{"compound": "baddeleyite-type TiO2", "space_group": "P21/c", "system": "-1.5% biaxial strain in the (010) plane, other dimensions held", "method": "PET-OMat-S (machine-learned potential)", "energy relative to the unstrained cell [meV/atom]": 4.814, "mean in-plane stress, positive in tension [GPa]": -5.531}
{"compound": "M'-type yttrium orthotantalate", "system": "+2% biaxial strain parallel to (010)", "method": "PBE", "calculated band gap [eV]": 4.03, "expt.": "YTaO4 (P2/c): optical gap 5.1 eV (at an unstated temperature, from absorption and luminescence, on a powder)"}